First-principles data

Q: What does r2SCAN give for the europium iridium silicide EuIr₂Si₂ (No. 139)?
A: The volume is 17 Å^3/atom.
When it is measured, the volume is 16.78 Å³/atom (diffraction).

Q: What does r2SCAN+U+rVV10 give for the thallium calcium manganese iodide Tl₂CaMnI₆ (No. 146)?
A: The volume is 39 Å^3/atom.

Q: What does r2SCAN+rVV10 give for La₂SrSbN (No. 123)?
A: The volume is 26 Å^3/atom.

Task: estimate the r2SCAN result for SrYAgS3 (C2/m).
Answer: volume 23 Å^3/atom

Task: estimate the r2SCAN result for the cesium copper scandium fluoride CsCuScF₆ (No. 74).
Answer: volume 17 Å^3/atom

Task: estimate the r2SCAN result for intermetallic VZnSn₄ (No. 124).
Answer: volume 22 Å^3/atom

Q: What does r2SCAN give for intermetallic Cu₁₀Sn₃ (No. 176)?
A: The volume is 14 Å^3/atom.
As measured, it has a volume of 14.02 Å³/atom (diffraction).

Q: What does r2SCAN+U give for the lithium palladium plutonium oxide Li₄PdPuO₆ (No. 5)?
A: The volume is 10 Å^3/atom.

Q: What does r2SCAN give for intermetallic FrInSn (No. 129)?
A: The volume is 40 Å^3/atom.

Q: What does r2SCAN give for InB₃O₆ (No. 5)?
A: The volume is 12 Å^3/atom.

Q: What does r2SCAN+rVV10 give for the sodium bismuth tin bromide NaBiSn₂Br₈ (No. 10)?
A: The volume is 34 Å^3/atom.

Q: What does r2SCAN give for the zirconium nitride Zr₃N₂ (No. 167)?
A: The volume is 14 Å^3/atom.

Task: estimate the r2SCAN result for the sodium calcium plutonium oxide Na₃Ca₂PuO₆ (No. 12).
Answer: volume 14 Å^3/atom

Task: estimate the r2SCAN+U result for the cobalt vanadium oxide CoV₃O₈ (No. 1).
Answer: volume 22 Å^3/atom

Q: What does r2SCAN+U give for the magnesium zinc manganese oxide Mg₂ZnMnO₄ (No. 121)?
A: The volume is 12 Å^3/atom.

Task: estimate the r2SCAN+rVV10 result for FrKAuSb (P21/m).
Answer: volume 38 Å^3/atom

Q: What does r2SCAN give for Ni₄CaAsP₂ (No. 123)?
A: The volume is 14 Å^3/atom.

Task: estimate the r2SCAN result for FrBa2Zn2F9 (R3m).
Answer: volume 15 Å^3/atom

Q: What does r2SCAN give for YZrRu2 (P4/mmm)?
A: The volume is 18 Å^3/atom.

Task: estimate the r2SCAN result for the lithium gold vanadium oxide Li₂AuVO₂ (No. 164).
Answer: volume 11 Å^3/atom

Q: What does r2SCAN+rVV10 give for KC₄O₃SF₉ (No. 2)?
A: The volume is 12 Å^3/atom.
In experiments on it, the volume is 13.14 Å³/atom (173 K, diffraction).

Q: What does r2SCAN+rVV10 give for TiHg₃O₂F₆ (No. 166)?
A: The volume is 14 Å^3/atom.

Q: What does r2SCAN+rVV10 give for the lead cerium silver chloride PbCeAg₂Cl₈ (No. 10)?
A: The volume is 27 Å^3/atom.

Q: What does r2SCAN give for ScAg4Sn (P6/mmm)?
A: The volume is 19 Å^3/atom.